HfSnO4 (Cmmm), +4.5% shear strain between [010] and [001] | PBEsol | energy relative to the unstrained cell 7.183 meV/atom | shear stress 4.150 GPa
pyrite-type TiO2 (Pa-3), at 3 GPa | PET-OMat-S (machine-learned potential) | volume 10 Å³ per atom [observed: TiO2 (P42/mnm) at ambient pressure: volume = 10.41 Å³/atom (diffraction)]
Ga2TeS (Ima2), +1.5% biaxial strain in the (001) plane | PBE (remark: doubtful) | shortest distance from S to its first shell of neighbours 2.341 Å | longest distance from S to its first shell of neighbours 2.341 Å
Mg2SSe (P3m1) | PBEsol | theoretical band gap 2.6 eV
Cd5S4Se (R3m) | r²SCAN | hole mass (harmonic mean over directions) 0.401 m_e
rhombohedral KNbO3 (R3m), started as R3m | PBE | energy of formation -2.6 eV per atom [observed: KNbO3 (orthorhombic perovskite, Amm2): formation enthalpy = -1336 kJ/mol (powder, 298 K, oxide melt solution calorimetry with thermochemical cycle)]
rhombohedral perovskite LaMnO3, spins ferromagnetic | PBE (remark: doubtful: it includes the strain energy of another functional's geometry) | energy of formation -2.7 eV per atom [observed: LaMnO3 (Pnma): formation enthalpy = -1425 kJ/mol (298.15 K, experimental standard enthalpy)]
SnGe3O8 (Immm), +2.4% uniaxial strain along [010], other dimensions held | PBEsol | mean distance to the nearest neighbour 1.912 Å | shortest distance from O to its first shell of neighbours 1.892 Å | longest distance from O to its first shell of neighbours 2.043 Å
KAlTe2 (I4/mcm), -2% biaxial strain in the (001) plane | PBEsol | lattice constant a 8.335 Å | lattice constant c 6.945 Å | density 4.424 g/cm³ | mean distance to the nearest neighbour 2.856 Å | shortest distance from Al to its first shell of neighbours 2.651 Å | longest distance from Al to its first shell of neighbours 2.651 Å
zinc-blende AlP | PBE | hole mass (harmonic mean over directions) 0.345 m_e
NiPt2 (Fm-3m) | PBEsol | volume 15 Å³ per atom
SrFe2ZrO6 (Imm2), +0.5% biaxial strain in the (001) plane | rigid-ion Morse (force field) | volume 12 Å³ per atom